Boltzmann equation in r2SCAN+rVV10 gives chalcopyrite MgSiAs2 a Wigner coherence term as a fraction of the total lattice thermal conductivity at 300 K (r2SCAN, Boltzmann transport) of 0.67 %, a r2SCAN Boltzmann-transport lattice thermal conductivity anisotropy (highest/lowest direction) at 300 K of 1.01, a lattice thermal conductivity along the least conductive direction at 300 K (BTE, r2SCAN) of 19.67 W m⁻¹ K⁻¹, an average phonon linewidth-to-frequency ratio at 300 K from the Boltzmann transport equation with r2SCAN of 0.54 % and an isotropically averaged lattice contribution to the thermal conductivity at 300 K (vdW-corrected r2SCAN) of 19.7 W m⁻¹ K⁻¹.
DFT-r2SCAN gives CaMnO3 (space group Pnma) a heat of formation of -2.62 eV atom⁻¹. In the lab, it shows a formation enthalpy of -1238 kJ/mol (powder).
DFT-r2SCAN gives BaPt (space group P63/mmc) a shear modulus of 19 GPa and a Young's modulus of 51 GPa.
DFT-HSE06 predicts that monoclinic SnIrSe (space group P21/c) has a calculated direct gap Eg^dir of 1.37 eV.
DFT-r2SCAN gives Pd7SbAs2 (space group I4/mmm) a heat of formation of -0.38 eV atom⁻¹.
r2SCAN+rVV10 predicts that the (02-21) surface of rhombohedral Bi (space group R-3m) has a specific surface energy of 0.43 J m-2. Experiment gives Bi (phase not stated) a mean surface energy of 0.55 J/m² (523 K, approximate value).
DFT-r2SCAN predicts that cubic HfV2O7 (space group Pa-3) has a ρ_calc of 3.73 g cm⁻³, a ΔE vs. competing phases of -41 meV per atom and an atomisation energy per atom of 6.48 eV atom⁻¹.
HSE06+D3 gives monoclinic Mg2InPN4 (space group Pc) a net spin moment of 0.00 μ_B/atom.
r2SCAN+U gives tetragonal Mg3MnO4 (space group I4/mmm) a heat of formation of -2.75 eV atom⁻¹.
DFT-r2SCAN predicts that hexagonal LuTaN2 (space group P63/mmc) has a net spin moment of 0.00 μ_B/atom.
DFT-r2SCAN gives orthorhombic In2AlP3 (space group Imm2) a heat of formation of -0.49 eV atom⁻¹.
DFT-HSE06 predicts that Sr5Bi2O2 (space group C2/m) has a cell volume per atom of 30.0 Å³ per atom.
optB86b-vdW predicts that laitakarite (Bi4Se3) (space group R-3m) has a cell volume per atom of 30.5 Å³ per atom. In the lab, it shows a volume of 30.08 Å³/atom (diffraction).
r2SCANh predicts that hexagonal Ba4Ta2O9 (space group P63/m) has a net spin moment of 0.00 μ_B/atom.
DFT-r2SCAN predicts that orthorhombic HoPtGe2 (space group Immm) has a cell volume per atom of 19.1 Å³ per atom. Measurements on it find a volume of 18.88 Å³/atom (diffraction).
r2SCAN+U predicts that monoclinic RbNa7Co2O6 (space group C2/m) has a heat of formation of -1.42 eV atom⁻¹.